First-principles data

According to r2SCAN+rVV10, Rb2S3 [Cmc2_1] has a cell volume per atom of 29.5 Å³ per atom. In experiments on Rb2S3 (Cmc21), the volume is 30.28 Å³/atom (diffraction). According to r²SCAN, BaB2O2F4 [P2_1/c] has a cell volume per atom of 14.4 Å³ per atom. According to r²SCAN, ZnAl2S4 [I-4] has a cell volume per atom of 20.9 Å³ per atom. In experiments on ZnAl2S4 (Fd-3m), the volume is 17.88 Å³/atom (diffraction). According to PBE, Y2Te3 [Fddd] has a cell volume per atom of 35.4 Å³ per atom. At the r²SCAN level, UZrIr6 [P4/mmm] shows a cell volume per atom of 15.9 Å³ per atom. According to r²SCAN, Pt2MnAl [P4/mmm] has a cell volume per atom of 14.5 Å³ per atom. According to PBE, Cs2YScO4 [Cmc2_1] has a cell volume per atom of 26.4 Å³ per atom. According to HSE06+D3, PtBTe3 [R-3] has a cell volume per atom of 21.3 Å³ per atom. According to PBE, CrB [Pnma] has a cell volume per atom of 8.4 Å³ per atom. Experimentally, CrB (Cmcm) has a volume of 8.50 Å³/atom (diffraction). At the r2SCAN+D4 level, V2Pt3 [Cmmm] shows a cell volume per atom of 14.4 Å³ per atom. At the r²SCAN level, Ca3In2Te4 [P-3m1] shows a cell volume per atom of 32.6 Å³ per atom. At the r²SCAN level, Mn4Ir4H [P4/mmm] shows a cell volume per atom of 12.4 Å³ per atom. At the HSE06 level, YbLu2F8 [Cm] shows a cell volume per atom of 12.8 Å³ per atom. According to PBE, CsNdMgTe3 [Cmcm] has a cell volume per atom of 40.8 Å³ per atom. According to HSE06, Sr3Dy2O6 [R-3c] has a cell volume per atom of 16.0 Å³ per atom. According to r²SCAN, LuNi5P3 [Cmcm] has a cell volume per atom of 12.7 Å³ per atom. According to r2SCAN+U, CsMnF4 [P4/mmm] has a cell volume per atom of 16.8 Å³ per atom. Experiment gives CsMnF4 (P4/nmm) a volume of 16.66 Å³/atom (diffraction). According to HSE06, CsAsF6 [R-3] has a cell volume per atom of 18.6 Å³ per atom. At the PBE level, ZrRu2P2 [I4/mmm] shows a cell volume per atom of 14.8 Å³ per atom. At the r2SCAN+U+rVV10 level, LiFe2Cl5 [I4_1/amd] shows a cell volume per atom of 24.2 Å³ per atom. According to HSE06+D3, LaBiOS2 [P4/nmm] has a cell volume per atom of 21.8 Å³ per atom. According to PBE, Gd [P6/mmm] has a cell volume per atom of 33.0 Å³ per atom. Experiment gives Gd (P63/mmc) a volume of 33.10 Å³/atom (diffraction). According to r²SCAN, Y2NiSi2 [Amm2] has a cell volume per atom of 19.7 Å³ per atom. According to HSE06, Ba2HfO4 [I4/mmm] has a cell volume per atom of 16.7 Å³ per atom.